praseodymium aluminum oxide PrAlO3 (R-3c)
functional: RPBE
isotropic shear modulus: 111 GPa
isotropic Young's modulus: 273 GPa
isotropic Poisson's ratio: 0.233
elastic constant C11: 328 GPa
elastic constant C12: 107 GPa
elastic constant C13: 76.9 GPa

diaspore (AlO(OH)) (Pnma)
functional: RPBE
isotropic shear modulus: 100 GPa
isotropic Young's modulus: 237 GPa
isotropic Poisson's ratio: 0.180
elastic constant C11: 263 GPa
elastic constant C12: 84.4 GPa
elastic constant C13: 47.1 GPa
experiment: shear modulus 117.2 GPa (by Brillouin spectroscopy, on a single crystal)

uvarovite (Ca3Cr2Si3O12)
functional: DFT-LDA
isotropic shear modulus: 93.8 GPa
isotropic Young's modulus: 238 GPa
isotropic Poisson's ratio: 0.268
elastic constant C11: 319 GPa
elastic constant C12: 96.7 GPa
elastic constant C13: 96.7 GPa
experiment: shear modulus 92 GPa (uvarovite, garnet, single crystal, 298 K), C11 304 GPa (uvarovite, garnet, single crystal, 298 K), C12 91 GPa (uvarovite, garnet, single crystal, 298 K)

pyrochlore-type La2Zr2O7
functional: r2SCAN+D3
isotropic shear modulus: 90.5 GPa
isotropic Young's modulus: 231 GPa
isotropic Poisson's ratio: 0.277
elastic constant C11: 285 GPa
elastic constant C12: 116 GPa
elastic constant C13: 116 GPa
experiment: shear modulus 94.2 GPa (pyrochlore, ceramic, 298 K, fully dense value, ultrasonic pulse-echo), Young's modulus 239 GPa (powder), Poisson's ratio 0.268 (pyrochlore, 298 K, ultrasonic pulse-echo)

CoSb3 (Im-3)
functional: optB88-vdW
isotropic shear modulus: 56.8 GPa
isotropic Young's modulus: 139 GPa
isotropic Poisson's ratio: 0.222
elastic constant C11: 179 GPa
elastic constant C12: 35.5 GPa
elastic constant C13: 35.5 GPa
experiment: shear modulus 60 GPa (skutterudite, 298 K, 99% dense), Young's modulus 148 GPa (skutterudite, 298 K, 99% dense), Poisson's ratio 0.2 (skutterudite, 298 K, 99% dense)

UO2 (Fm-3m)
functional: revTPSS
isotropic shear modulus: 90.3 GPa
isotropic Young's modulus: 236 GPa
isotropic Poisson's ratio: 0.309
elastic constant C11: 367 GPa
elastic constant C12: 125 GPa
elastic constant C13: 125 GPa
experiment: shear modulus 87 GPa (cubic, polycrystal, 293 K), Young's modulus 226 GPa (CaF2 type, ceramic), Poisson's ratio 0.302 (ceramic, density 10.37 g/cm3), C11 396 GPa (fluorite, single crystal), C12 121 GPa (cubic, single crystal, 298 K)

thorium oxide ThO2 (Fm-3m)
functional: optB86b-vdW
isotropic shear modulus: 91.8 GPa
isotropic Young's modulus: 238 GPa
isotropic Poisson's ratio: 0.299
elastic constant C11: 360 GPa
elastic constant C12: 116 GPa
elastic constant C13: 116 GPa
experiment: shear modulus 100 GPa (fluorite), Young's modulus 240 GPa (ceramic, 99.5% pure, not fully dense (9.25 g/cm3)), Poisson's ratio 0.28 (cubic), C11 367 GPa (fluorite, single crystal), C12 106 GPa (fluorite, single crystal, 300 K, ultrasonic pulse-echo)

beta-NiAl
functional: HSE06 hybrid DFT
isotropic shear modulus: 82.5 GPa
isotropic Young's modulus: 213 GPa
isotropic Poisson's ratio: 0.293
elastic constant C11: 234 GPa
elastic constant C12: 140 GPa
elastic constant C13: 140 GPa
experiment: shear modulus 70 GPa (single crystal, aggregate average of measured single-crystal constants), Young's modulus 206 GPa (B2), Poisson's ratio 0.31 (single crystal, aggregate average of measured single-crystal constants), C11 212 GPa (B2, single crystal, 298 K), C12 135.4 GPa (single crystal)

terbium boride TbB4 (P4/mbm)
functional: vdW-DF2
isotropic shear modulus: 135 GPa
isotropic Young's modulus: 320 GPa
isotropic Poisson's ratio: 0.186
elastic constant C11: 414 GPa
elastic constant C12: 73.2 GPa
elastic constant C13: 39.0 GPa

cubic RbBH4 (F-43m)
functional: MS2
isotropic shear modulus: 8.48 GPa
isotropic Young's modulus: 21.0 GPa
isotropic Poisson's ratio: 0.240
elastic constant C11: 32.0 GPa
elastic constant C12: 4.3 GPa
elastic constant C13: 4.3 GPa

chalcopyrite ZnGeP2
functional: revPBE
isotropic shear modulus: 47.6 GPa
isotropic Young's modulus: 116 GPa
isotropic Poisson's ratio: 0.222
elastic constant C11: 114 GPa
elastic constant C12: 46.4 GPa
elastic constant C13: 48.2 GPa

ytterbium phosphide YbP (Fm-3m)
functional: DFT-LDA
isotropic shear modulus: 47.2 GPa
isotropic Young's modulus: 118 GPa
isotropic Poisson's ratio: 0.250
elastic constant C11: 209 GPa
elastic constant C12: 13.2 GPa
elastic constant C13: 13.2 GPa
experiment: C11 270.3 GPa (NaCl structure, single crystal, Brillouin scattering), C12 150.4 GPa (NaCl structure, single crystal, Brillouin scattering)

rocksalt BaS (Fm-3m)
functional: BEEF-vdW
isotropic shear modulus: 24.2 GPa
isotropic Young's modulus: 60.4 GPa
isotropic Poisson's ratio: 0.249
elastic constant C11: 87.6 GPa
elastic constant C12: 16.2 GPa
elastic constant C13: 16.2 GPa

C15 ZrCr2 (Fd-3m)
functional: B3LYP
isotropic shear modulus: 39.4 GPa
isotropic Young's modulus: 102 GPa
isotropic Poisson's ratio: 0.297
elastic constant C11: 176 GPa
elastic constant C12: 44.8 GPa
elastic constant C13: 41.6 GPa

B2 TiNi
functional: r2SCAN+D4
isotropic shear modulus: 34.8 GPa
isotropic Young's modulus: 97.9 GPa
isotropic Poisson's ratio: 0.407
elastic constant C11: 205 GPa
elastic constant C12: 162 GPa
elastic constant C13: 162 GPa
experiment: Young's modulus 83 GPa (austenite, approximate value), Poisson's ratio 0.33 (austenite), C11 180 GPa (B2), C12 150 GPa (B2); TiNi (phase not stated): shear modulus 27 GPa (parent (austenite) phase)

rhombohedral Bi
functional: HSEsol
isotropic shear modulus: 20.1 GPa
isotropic Young's modulus: 51.5 GPa
isotropic Poisson's ratio: 0.281
elastic constant C11: 87.4 GPa
elastic constant C12: 27.3 GPa
elastic constant C13: 26.4 GPa
experiment: shear modulus 12.4 GPa (rhombohedral), Young's modulus 31.7 GPa (298 K), Poisson's ratio 0.33 (polycrystal, 295 K), C11 62.3 GPa (trigonal, single crystal, 298 K), C12 24.7 GPa (single crystal, 301 K, adiabatic), C13 24.7 GPa (single crystal, 295 K)